DFT results

the InGa₇O₁₂(110) surface (P1̄, no. 2) was studied in r2SCAN, where its surface formation energy equals 0.61 J/m2.

InGa₇As₈ (F4̄3m, no. 216) was studied in r2SCAN, where its ΔHf equals -0.43 eV per atom.

Within r2SCAN+DMFT at 600 K, paramagnetic, NiSc₃AlS₇ (P6₃, no. 173) is found to have a largest equal-time local moment along one axis in DMFT of 1.79 μ_B, a largest dynamically screened local magnetic moment along a single axis in the paramagnetic phase (DMFT) of 1.70 μ_B and a PM-phase electronic gap within DMFT of 1.87 eV.

Within r2SCAN+rVV10, LiBH₃ (P2₁/c, no. 14) is found to have a calculated VBM–CBM gap of 5.62 eV.

Within QSGW, orthorhombic MgSiN₂ is found to have a calculated VBM–CBM gap of 7.20 eV. As measured, it has a band gap of 5.6 eV (wurtzite-type superstructure, orthorhombic, powder, X-ray absorption and emission spectroscopy).

Within r2SCAN, FeSbTe (P2₁/c, no. 14) (non-spin-polarized) is found to have a theoretical density of 8.24 g/cm^3 and a cohesion energy of 3.14 eV per atom. Experiment gives FeSbTe (arsenopyrite type, P21/c) a density of 7.97 g/cm³ (298 K, X-ray density).

Within r2SCAN, Sr₂EuBiO₆ (P2₁/c, no. 14) is found to have a maximum local moment m_max of 5.92 μ_B, a magnetisation μ0M of 0.46 T and an energetic preference for ferromagnetism over the lowest-lying alternative ordering of 2 meV per magnetic atom.

clinopyroxene MgGeO3 (C2/c) was studied in AFQMC on cohesion (with the RPA's size correction), where its AFQMC cohesive energy equals 5.178 eV per atom and its fraction of the cohesive energy due to electron correlation equals 36 %.

The (001) surface of LiCaAs (Pnma) was studied in r2SCAN, where its surface formation energy equals 0.88 J/m2.

SrGe₃ (I4/mmm, no. 139) was studied in the RPA on formation and cohesion (on r2SCAN's orbitals), where its cohesive energy in the random-phase approximation equals 3.52 eV per atom and its energy of formation from the elements within the RPA equals -0.24 eV per atom.

Within r2SCAN+U, by a search for non-collinear orders, Cu₂FeO₂(BO₃) ludwigite is found to have a total magnetization from a noncollinear calculation of 0.00 μB per formula unit.

Within r2SCAN+U, pyrochlore Mn₂Sc₂O₇ is found to have a shear elastic modulus of 132 GPa and a Young's modulus of elasticity of 332 GPa.

Within r2SCAN+rVV10, harmonic, Ag₂TiO₃ (C2/c, no. 15) is found to have a softest optical mode frequency at the Γ point (r2SCAN, negative for an unstable mode) of 5 cm-1, a max. phonon frequency at q = 0 (r2SCAN, without NAC) of 723 cm-1, a minimum r2SCAN phonon frequency at cell-doubling zone-boundary points (negative if imaginary) of 4 cm-1, a largest-magnitude imaginary frequency in the r2SCAN phonon spectrum (shown as negative, 0 if none) of -10 cm-1 and a r²SCAN maximum phonon frequency ω_max of 737 cm-1.

Lu₂Ru (I4/mcm, no. 140) was studied in r2SCAN, where its volume equals 22.4 A^3/atom.

BaDy₂NiO₅ (Pnma, no. 62) was studied in r2SCAN+U, where its shear elastic modulus equals 76 GPa and its Young's modulus of elasticity equals 193 GPa.

Within r2SCAN, Sc₂Os₃Ir (P6₃/mmc, no. 194) is found to have a magnetic moment per atom of 0.00 Bohr magnetons per atom.

FeCo7 (Im-3m) was studied in r2SCAN, where its shear elastic modulus equals 108 GPa and its Young's modulus of elasticity equals 275 GPa.

Within r2SCAN, Sr2CaF6 (Immm) is found to have a shear elastic modulus of 37 GPa and a Young's modulus of elasticity of 96 GPa.

Within the calculation of canting by spin-orbit coupling (symmetry alone), La₃MnFeS₇ (P6₃, no. 173) is found to have a canting angle of 0.00 deg, a net canted moment per magnetic ion of 0.000 μ_B and a weak magnetisation μ0M of 0 mT.

Within r2SCAN, Sc₅Hf₃N₈ (R3̄m, no. 166) is found to have a magnetic moment per atom of 0.00 Bohr magnetons per atom.

the Co₂Ga₃(112̄0) surface (P3̄m1, no. 164) was studied in r2SCAN, where its surface formation energy equals 1.40 J/m2.

Nd₂Ti₃O₈I₂ (Pbcn, no. 60) was studied in HSE06 (remark: 4f levels left out), where its calculated minimum direct energy gap equals 2.97 eV.

Dion–Jacobson perovskite RbSr₂Nb₃O₁₀ was studied in HSE06, where its calculated minimum direct energy gap equals 3.44 eV, its theoretical density equals 4.94 g/cm^3 and its energy relative to competing phases equals -2 meV atom⁻¹.

Within r2SCAN, Fe4Co8Ga3Ge (R-3m) is found to have a ΔHf of -0.25 eV per atom.

Within r2SCAN, the (21-30) surface of Ni2Ge (P63/mmc) (no spin) is found to have a surface formation energy of 1.57 J/m2.

Within r2SCAN, the CoGaSn(101) surface (Pnma, no. 62) is found to have a workfunction of 4.31 eV.

Within r2SCAN, the (21-30) surface of δ-AuSn (P63/mmc) is found to have a workfunction of 4.38 eV.

pretulite (ScPO₄) was studied in AFQMC on cohesion (with the RPA's size correction), where its AFQMC cohesive energy equals 6.28 eV per atom and its fraction of the cohesive energy due to electron correlation equals 34 %.

Within r2SCAN, the LiGe₂N₃(010) surface (Cmc2₁, no. 36) is found to have a surface formation energy of 1.65 J/m2.

TiV₃ (Fm3̄m, no. 225) (non-spin-polarized) was studied in r2SCAN, where its theoretical density equals 5.90 g/cm^3, its cohesion energy equals 4.58 eV per atom and its total DOS at the Fermi energy equals 1.859 per eV per atom.

CaMnF5 (C2/c) was studied in the RPA on the spins' coupling (on r2SCAN+U's orbitals), where its RPA energy gain of ferromagnetic over antiparallel alignment equals -19 meV per magnetic atom and its single-anion-mediated magnetic coupling from the RPA equals -9.7 meV.

Lu₄CoGe₈ (Pmm2, no. 25) was studied in r2SCAN, where its bulk modulus B0 equals 87 GPa.